DFT results

LDA predicts that a (101)-oriented U2BiN2 surface (I4/mmm) (slab thickness = 7.4 Å) has a magnetization M of 0.61 Bohr magnetons per atom.
HSE06 predicts that a (001)-oriented NiWO4 surface (P21/c) (slab thickness = 5.0 Å) has a magnetization M of 0.33 Bohr magnetons per atom.
r²SCAN predicts that CrFe2Al (F-43m) has a magnetization M of 1.87 Bohr magnetons per atom. Measurements on CrFe2Al (L21, Fm-3m) find a saturation moment per atom of 0.417 μB (4.2 K).
SCAN+rVV10 gives Mg2MnBr6 (P-31m) a magnetization M of 0.56 Bohr magnetons per atom.
HSE06 predicts that a (001) thin film of NiAu2 (thickness ~13 Å, Ag replacing the outermost Au atoms) has a magnetization M of 0.33 Bohr magnetons per atom.
HSE06 gives a (101)-oriented Fe5Co4Ni surface (P4/m) (slab thickness = 10.3 Å) a magnetization M of 2.40 Bohr magnetons per atom.
PBEsol predicts that Ti2Pt2Co3Cu (Pm) has a magnetization M of 0.26 Bohr magnetons per atom.
SOGGA gives Rh2NiGe (Fm-3m) a magnetization M of 0.25 Bohr magnetons per atom. Experiment gives it a saturation moment per atom of 0.1425 μB (4.2 K, magnetization).